Compound	Symmetry	System	lab value	Theory	Remark	Result
In5Ga3As8	Pmm2	-	-	HSE06	-	calculated largest spacing between adjacent energy levels near the Fermi level 0.568 eV; calculated ε(lowest unoccupied) − ε(highest occupied) 0.568 eV
β-distrontium silicate	-	Si-site Ni, 1 in every 4 substituted	-	HSE06	-	calculated largest spacing between adjacent energy levels near the Fermi level 2.272 eV; calculated ε(lowest unoccupied) − ε(highest occupied) 1.978 eV; total spin magnetic moment of the cell 4 μB; highest spin magnetic moment among all atomic sites 2.106 μB
Ba₃SrNb₂O₉	P3̄m1, no. 164	-	-	GGA-PBEsol	-	calculated largest spacing between adjacent energy levels near the Fermi level 3.061 eV; calculated ε(lowest unoccupied) − ε(highest occupied) 3.061 eV
ordered Mg₀.₇₅Zn₀.₂₅O	C2/c, no. 15	-	-	DD-RSH-CAM	-	calculated largest spacing between adjacent energy levels near the Fermi level 7.132 eV; calculated ε(lowest unoccupied) − ε(highest occupied) 7.132 eV
tausonite (strontium titanium trioxide)	-	-	band gap = 3.25 eV (perovskite, ellipsometry)	HSE06	-	calculated largest spacing between adjacent energy levels near the Fermi level 3.295 eV; calculated ε(lowest unoccupied) − ε(highest occupied) 3.295 eV
wolframite-type magnesium wolframate	-	Mg-site In, 1 in every 4 substituted	undoped MgWO4 (wolframite, monoclinic, P2/c): band gap = 4.06 eV	GGA-PBEsol	-	calculated largest spacing between adjacent energy levels near the Fermi level 3.190 eV; calculated ε(lowest unoccupied) − ε(highest occupied) 0.000 eV
PtPd₂Te₃Se₃	-	neutral Pd antisite on the Te site in a sheet, calculated in a cell of 36 atoms	-	HSE06	doubtful	calculated largest spacing between adjacent energy levels near the Fermi level 0.928 eV; calculated ε(lowest unoccupied) − ε(highest occupied) 0.928 eV
HNiOF	R3m	neutral H vacancy, 28-atom cell	-	DD-PBE0	doubtful	calculated largest spacing between adjacent energy levels near the Fermi level 3.049 eV
silver(I) tricyanomethanide	Ima2, no. 46	-	-	LC-ωPBE	-	calculated largest spacing between adjacent energy levels near the Fermi level 9.999 eV; calculated ε(lowest unoccupied) − ε(highest occupied) 9.999 eV
lanthanum stannate	Fd3̄m, no. 227	Sn-site Sc, 1 in every 8 substituted	undoped La2Sn2O7 (pyrochlore, Fd-3m): band gap = 4.5 eV	HSE06	-	calculated largest spacing between adjacent energy levels near the Fermi level 4.321 eV; calculated ε(lowest unoccupied) − ε(highest occupied) 0.000 eV; total spin magnetic moment of the cell 1 μB; highest spin magnetic moment among all atomic sites 0.102 μB
zinc metasilicate	R3m, no. 160	O-site N (site 1 of 3), 16.7% N-doped	-	HSE06	-	calculated largest spacing between adjacent energy levels near the Fermi level 1.638 eV; calculated ε(lowest unoccupied) − ε(highest occupied) 1.638 eV; total spin magnetic moment of the cell 1 μB; highest spin magnetic moment among all atomic sites 0.580 μB
Cs₂CaSe₂	C2/c, no. 15	neutral Cs vacancy, calculated in a cell of 30 atoms	-	HSE06	-	calculated largest spacing between adjacent energy levels near the Fermi level 3.151 eV; calculated ε(lowest unoccupied) − ε(highest occupied) 0.000 eV
MoO3-II	P21/m	-	MoO3 (Pnma): band gap = 2.9 eV	HSE06	-	calculated largest spacing between adjacent energy levels near the Fermi level 3.283 eV; calculated ε(lowest unoccupied) − ε(highest occupied) 3.283 eV
Mg2Cd2S3Te	P3m1	Sb substituting for Te, 1 in 4	-	HSE06	-	calculated largest spacing between adjacent energy levels near the Fermi level 0.362 eV; calculated ε(lowest unoccupied) − ε(highest occupied) 0.000 eV
Ca₃ZnO₄	Cmmm, no. 65	-	-	vdW-DF-C09	-	calculated largest spacing between adjacent energy levels near the Fermi level 2.993 eV; calculated ε(lowest unoccupied) − ε(highest occupied) 2.993 eV
NaBiZr₂O₆	R3, no. 146	Bi-site Pb, 1 in every 4 substituted	-	GGA-PBEsol	-	calculated largest spacing between adjacent energy levels near the Fermi level 2.583 eV; calculated ε(lowest unoccupied) − ε(highest occupied) 0.159 eV